First-principles data

## monoclinic Hg8Se2Te3S3 (space group Pm, No. 6)
MACE-MPA-0 (machine-learned potential) results
V/N: 31.8 Å³ per atom

## vacancy-ordered double perovskite rubidium hexachlorotellurate (space group Fm-3m, No. 225)
DFT (LDA) results
V/N: 27.1 Å³ per atom
lab value: volume 29.66 Å³/atom (diffraction)